{"compound": "Sc2N", "space_group": "R-3m", "method": "DFT-LDA", "electronic DOS in a window of about ±0.2 eV centered on the Fermi energy [states/eV per atom]": 0.888, "ΔE relative to P63mc [meV atom⁻¹]": 3.41}
{"compound": "Zr₂TiC", "space_group": "P6̄m2", "method": "r2SCAN meta-GGA", "ΔHf [eV/atom]": -0.51}
{"compound": "Lu2Sc2N2O3", "space_group": "Cm", "method": "r2SCAN meta-GGA", "average electronic part of the relative permittivity": 5.221, "static refractive index n(0) averaged over directions": 2.285}
{"compound": "ordered Mg₀.₅Cd₀.₅F₂", "space_group": "I4₁md", "method": "DFT (PBEsol)", "GH [GPa]": 24.34, "Hill Young's modulus EH [GPa]": 66.87, "ω_max(Γ) of the simulation cell [cm⁻¹]": 501.3, "formation energy referenced to the P42/mnm phases of MgF₂ and CdF₂ [meV atom⁻¹]": 24.28, "Poisson's ratio (Voigt–Reuss–Hill average)": 0.374, "longitudinal sound speed in the polycrystalline material [km/s]": 5.172}
{"compound": "ZrNi2Si2", "space_group": "Fmmm", "expt.": "ZrNi2Si2 (I4/mmm): volume 13.61 Å³/atom (diffraction)", "method": "DFT-LDA", "V/N [A^3/atom]": 13.0}
{"compound": "CsAcTeSe", "space_group": "R3m", "method": "r2SCAN+D4", "wavenumber of the lowest-lying optical phonon at the Brillouin zone centre (negative if imaginary) [cm⁻¹]": 47.43, "average electronic part of the relative permittivity": 4.808, "static refractive index n(0) averaged over directions": 2.193, "optical anisotropy Δn (ne − no)": -0.177}
{"compound": "MgZrAuAg", "space_group": "F-43m", "method": "DFT-LDA", "electronic DOS in a window of about ±0.2 eV centered on the Fermi energy [states/eV per atom]": 0.438, "Fermi velocity averaged over the Fermi surface [10⁵ m/s]": 5.070}
{"compound": "TaPtCu₄", "space_group": "F4̄3m", "method": "BLYP", "ΔHf [eV/atom]": -0.15}
{"compound": "AuPSe₄", "space_group": "P1̄", "method": "r2SCAN+rVV10+SOC", "directionally averaged hole effective mass (harmonic mean) [m₀]": 1.502}
{"compound": "TiRuPdGa", "space_group": "I4̄m2", "method": "TM", "ΔHf [eV/atom]": -0.68}
{"compound": "GaAl2As2Sb", "space_group": "P3m1", "method": "HSE06 hybrid DFT", "ΔHf [eV/atom]": -0.43}
{"compound": "gold", "system": "+3% biaxial (111) strain at constant perpendicular cell length", "expt.": "unstrained Au (Fm-3m): plasma energy 9.02 eV (Drude fit to measurements, epsilon infinity taken as 1), plasma energy 8.45 eV (Drude fit to optical data), plasma energy 8.7 eV", "method": "r2SCAN+rVV10", "electronic DOS in a window of about ±0.2 eV centered on the Fermi energy [states/eV per atom]": 0.279, "Fermi velocity averaged over the Fermi surface [10⁵ m/s]": 14.05, "direction-averaged ωp [eV]": 8.915, "Drude ħω_p (ab-plane component) [eV]": 8.887, "ħω_p,c [eV]": 8.971, "orientationally averaged ρλ figure of merit [10⁻¹⁶ Ω m²]": 8.783}
{"compound": "Ba3Y", "space_group": "Fm-3m", "method": "r2SCAN meta-GGA", "ρ_calc [g/cc]": 3.955, "average nearest-neighbor distance [Å]": 4.087, "unit-cell parameter a [Å]": 9.440, "Y-site bond length averaged over the 8 nearest neighbours [Å]": 4.087}
{"compound": "Zr6GaAl", "space_group": "P-6m2", "method": "HSE06 hybrid DFT", "calculated E_gap [eV]": 0.00}
{"compound": "MoNi₂Al", "space_group": "P4/mmm", "method": "r2SCAN+SOC", "electronic DOS in a window of about ±0.2 eV centered on the Fermi energy [states/eV per atom]": 0.828}
{"compound": "CuAu", "space_group": "P3̄m1", "system": "lattice parameters set to PtAu values", "method": "r2SCAN meta-GGA", "average nearest-neighbor distance [Å]": 2.670, "Cu-site bond length averaged over the 12 nearest neighbours [Å]": 2.734}
{"compound": "RbLiMgSe₂", "space_group": "I4̄m2", "method": "MACE-MPA-0+D3(BJ) (machine-learned potential)", "GH [GPa]": 16.37, "Hill Young's modulus EH [GPa]": 40.55, "C11 [GPa]": 59.75, "C12 [GPa]": 9.04, "C13 [GPa]": 13.39, "C33 [GPa]": 43.25}
{"compound": "rubidium niobate", "space_group": "R3m", "method": "DFT-LDA", "ΔHf [eV/atom]": -3.02}
{"compound": "Nb2PtAu", "space_group": "P4/mmm", "method": "DFT (PBEsol)", "ΔHf [eV/atom]": -0.40}
{"compound": "KLiBe₂Sb₂", "space_group": "P3̄m1", "method": "HSE06 hybrid DFT", "calculated E_gap [eV]": 1.57}
{"compound": "La₂Pd₂PBiO₂", "space_group": "P4mm", "method": "r2SCAN meta-GGA", "ΔHf [eV/atom]": -1.99}
{"compound": "PtSe", "space_group": "R3m", "method": "TM", "V/N [A^3/atom]": 18.9}
{"compound": "VNbWC₃", "space_group": "I4mm", "method": "r2SCAN+SOC", "electronic DOS in a window of about ±0.2 eV centered on the Fermi energy [states/eV per atom]": 0.459}
{"compound": "WTaGe₂Si₂", "space_group": "Amm2", "method": "HSEsol", "electronic DOS in a window of about ±0.2 eV centered on the Fermi energy [states/eV per atom]": 0.206}
{"compound": "CaCuAl₄Ge₂", "space_group": "R3̄m", "method": "r2SCAN+rVV10+SOC", "ΔHf [eV/atom]": -0.38}
{"compound": "Sr₂TiNbO₆", "space_group": "I4/m", "method": "DFT (PBEsol)", "ρ_calc [g/cc]": 5.535, "average nearest-neighbor distance [Å]": 2.111, "unit-cell parameter a [Å]": 5.579, "c-axis length [Å]": 7.943, "Ti-site bond length averaged over the 6 nearest neighbours [Å]": 1.972}
{"compound": "GaBNP", "space_group": "P3m1", "method": "r2SCAN meta-GGA", "ρ_calc [g/cc]": 4.302, "average nearest-neighbor distance [Å]": 1.813, "unit-cell parameter a [Å]": 3.220, "c-axis length [Å]": 10.79, "mean distance between the B site and its first-shell neighbors [Å]": 1.778}
{"compound": "InAlSb2", "space_group": "P3m1", "method": "PET-OMAD-S (machine-learned potential)", "C44 [GPa]": 19.78, "Poisson's ratio (Voigt–Reuss–Hill average)": 0.292, "Vickers hardness predicted by an empirical model [GPa]": 3.362, "longitudinal sound speed in the polycrystalline material [km/s]": 3.876, "transverse elastic wave velocity in the polycrystal [km/s]": 2.101, "elastic Debye temperature θD [K]": 220.5}
{"compound": "AlCu", "space_group": "P6/mmm", "system": "[11̄00] axis strained uniaxially by +2.4%", "expt.": "unstrained AlCu (C2/m): volume 14.03 Å³/atom (diffraction)", "method": "r2SCAN+D4", "V/N [A^3/atom]": 14.9}
{"compound": "double perovskite Sr2AlTaO6", "space_group": "Fm-3m", "system": "+2.4% uniaxial strain along [001]", "method": "ωB97X", "calculated lowest direct band-gap energy E_dir [eV]": 10.31, "E_strained − E_unstrained [meV atom⁻¹]": 4.253, "σ_uniaxial (tensile > 0) [GPa]": 4.765}
{"compound": "orthorhombic Ag₃Sn", "system": "[010] axis strained uniaxially by -1.5%", "expt.": "unstrained Ag3Sn (Pmmn): density 9.83 g/cm³ (aged filings)", "method": "r2SCAN meta-GGA", "ρ_calc [g/cc]": 9.798, "average nearest-neighbor distance [Å]": 2.951, "minimum distance from Ag to its nearest neighbors [Å]": 2.946, "longest Ag bond length in the first coordination shell [Å]": 3.057, "mean ε_trans [%]": 0.528}
{"compound": "hafnium disulphide", "space_group": "Pca2₁", "method": "MACE-MPA-0 (machine-learned potential)", "V/N [A^3/atom]": 19.8}